CuPt-ordered In2AsSb (R3m) by LAK (remark: doubtful) => density of states within about 0.2 eV of the Fermi level 0.009 states/eV per atom
kochkarite (PbBi4Te7) (P-3m1), +1.5% biaxial strain in the (0001) plane by PET-OMAD-S+D3(BJ) (machine-learned potential) => energy relative to the unstrained cell 1.675 meV/atom, mean in-plane stress, positive in tension 0.570 GPa
TiSi3C4 (P3m1, trigonal) by PET-MAD-S 1.6+D3(BJ) (machine-learned potential) => volume 10.9 Å³ per atom
B1 GaAs by PBE+D3 => bulk modulus 74 GPa; vs measured: GaAs (cubic, F-43m): bulk modulus 75 GPa
Ga2AlSb3 (gallium aluminum antimonide) (Pm, monoclinic), -1% [001] uniaxial strain by DFT-r2SCAN => longest distance from Sb to its first shell of neighbours 2.668 Å, mean transverse strain 0.194 %
intermetallic Nb2WMo2 (I4/mmm, tetragonal), -4.5% [100] uniaxial strain by DFT-PBE => volume 16.3 Å³ per atom
AlAgCu2 (P2/m) by EAM (force field) => volume 14.7 Å³ per atom
BiOBr (Pnma, orthorhombic), +2.25% (001) biaxial strain by DFT-PBEsol => static dielectric constant 28.5
Zn3MgSe2Te2 (P3m1, trigonal), +2.4% (0001) biaxial strain by DFT-PBEsol => electron effective mass 0.14 electron masses
MoSeTe (P-6m2), -2% biaxial strain in the (0001) plane by rev-vdW-DF2 => strain normal to the (0001) plane 1.017 %
Ca3LaTaAl3O12 (Amm2) by vdW-DF-C09 => volume 11.1 Å³ per atom
Hf3Zr3Al2N2 (hafnium zirconium aluminum nitride) (Amm2, orthorhombic), +3.6% (100) biaxial strain by PET-OMat-S (machine-learned potential) => volume 17.9 Å³ per atom
TiSnPt2S8 (titanium tin platinum sulfide) (C2/m, monoclinic), +1.2% (001) biaxial strain by DFT-PBE => electron effective mass 0.41 electron masses
CdMgS2 (cadmium magnesium sulfide) (P3m1, trigonal) by DFT-PBE => density 3.395 g/cm³, mean distance to the nearest neighbour 2.494 Å, lattice constant a 4.123 Å, lattice constant c 6.674 Å, mean distance from the Mg site to its 4 nearest neighbours 2.483 Å
Pt (Fm-3m, cubic) by WC => volume 15.2 Å³ per atom; vs measured: volume 15.09 Å³/atom (diffraction)
Ge5Si3 (P3m1) by PET-OMat-S (machine-learned potential) => volume 22.4 Å³ per atom